First-principles data

As measured, V2O5 (Pmmn) has a smallest direct gap of 2.3 eV (powder, diffuse reflectance).
Task: estimate the rev-vdW-DF2 result for α-V2O5 [Pmmn].
Answer: theoretical smallest direct gap 1.938 eV

Task: estimate the M06-SX result for ordered Mg0.25Hg0.75S [R3m] ((0001) in-plane biaxial strain of +0.8%).
Answer: theoretical smallest direct gap 1.079 eV

Q: What does HSE06 give for KNbN2 [Fd-3m] (on the lattice of KVN2)?
A: The theoretical smallest direct gap is 3.192 eV.

Task: estimate the rev-vdW-DF2 result for C36H32O4 [P-1] (under an applied pressure of 1 GPa).
Answer: theoretical smallest direct gap 3.357 eV

Task: estimate the HSE12s result for CsKInBi [R3m] (under an applied pressure of 0.5 GPa).
Answer: theoretical smallest direct gap 0.954 eV

Task: estimate the M06-HF result for KAg2BiCl6 [R-3].
Answer: theoretical smallest direct gap 9.901 eV

Task: estimate the DD-PBE0 result for cubic TlCaF3.
Answer: theoretical smallest direct gap 7.322 eV and 50th-percentile optical transition energy 11.48 eV

Q: What does SCAN0 give for ordered Cu2Cd0.5Hg0.5SnTe4 [Amm2] (under an applied pressure of 2 GPa)?
A: The theoretical smallest direct gap is 1.141 eV.

Q: What does PBEsol give for ordered Li3As0.5Sb0.5 [P-6m2]?
A: The theoretical smallest direct gap is 1.548 eV.

Task: estimate the r²SCAN0 result for BeCdHg4Zn2Te8 [Cm] (under an applied pressure of 1 GPa).
Answer: theoretical smallest direct gap 1.625 eV

Q: What does r²SCANh give for ZrGeO4 [R-3m] (using the ZrTiO4 cell parameters)?
A: The theoretical smallest direct gap is 2.943 eV.

When unstrained ScCuO2 (3-layer polytype, R-3m) is measured, the optical gap is 3.88 eV (powder, UV-vis absorption spectra).
Task: estimate the PBEsol result for 2H-ScCuO2 [P63/mmc] (+1.5% uniaxial strain along [0001]).
Answer: theoretical smallest direct gap 2.301 eV

Q: What does r²SCAN+D3(BJ)-ATM give for InGaAlSb3 [Cm] (-3% [001] uniaxial strain)?
A: The theoretical smallest direct gap is 0.689 eV.

Q: What does GW (G0W0@HSE06) give for CrAl [Fd-3m] (+3% biaxial strain in the (110) plane)?
A: The theoretical smallest direct gap is 1.213 eV.

Task: estimate the HSE06 result for HgMoO4 [C2/c] (using the MnMoO4 cell parameters).
Answer: theoretical smallest direct gap 2.923 eV

Task: estimate the PBEsol result for Sr3Ca3HfO8 [C2/m] (+1% [001] uniaxial strain).
Answer: theoretical smallest direct gap 3.824 eV

Q: What does r²SCAN+rVV10 give for C4H15B11Br6Si [P-1]?
A: The theoretical smallest direct gap is 4.082 eV.

Q: What does LDA give for TiRuBr6 [P-31m] (+1% biaxial strain in the (0001) plane)?
A: The theoretical smallest direct gap is 0.627 eV.

In experiments on unstrained K2Ti4O9 (C2/m), the band gap is 3.54 eV (optical absorption edge).
Task: estimate the HSE06 result for K2Ti4O9 [C2/m] (+2.4% uniaxial strain along [010]).
Answer: theoretical smallest direct gap 4.929 eV, directionally averaged hole effective mass (harmonic mean) 4.362 m0, elastic strain energy 4.277 meV atom⁻¹ and uniaxial stress (tension positive) 4.251 GPa

Q: What does optB86b-vdW give for C10F8 [P21/c]?
A: The theoretical smallest direct gap is 2.994 eV.

In the lab, CH6BF4N3 (R3m) at ambient pressure shows an optical gap of 6.42 eV (UV transmission cut-off edge).
Q: What does r2SCAN give for CH6BF4N3 [R3m] (under an applied pressure of 3 GPa)?
A: The theoretical smallest direct gap is 6.294 eV.

Q: What does rVV10 give for C7H9NO2S [P1] ((100) in-plane biaxial strain of +1.5%) (remark: doubtful: the cell isn't fully relaxed)?
A: The theoretical smallest direct gap is 3.975 eV.

Q: What does HSE06 give for thortveitite-type Mg2As2O7?
A: The theoretical smallest direct gap is 5.394 eV, the directionally averaged hole effective mass (harmonic mean) is 1.318 m0 and the 50th-percentile optical transition energy is 12.60 eV.

Q: What does HSE06+D3 give for C4H10N2O2 [Pnma] (-0.8% biaxial strain in the (100) plane)?
A: The theoretical smallest direct gap is 6.182 eV, the directionally averaged hole effective mass (harmonic mean) is 3.615 m0, the elastic strain energy is 0.245 meV atom⁻¹ and the direction-averaged in-plane stress σ_ip (positive for tension) is -0.301 GPa.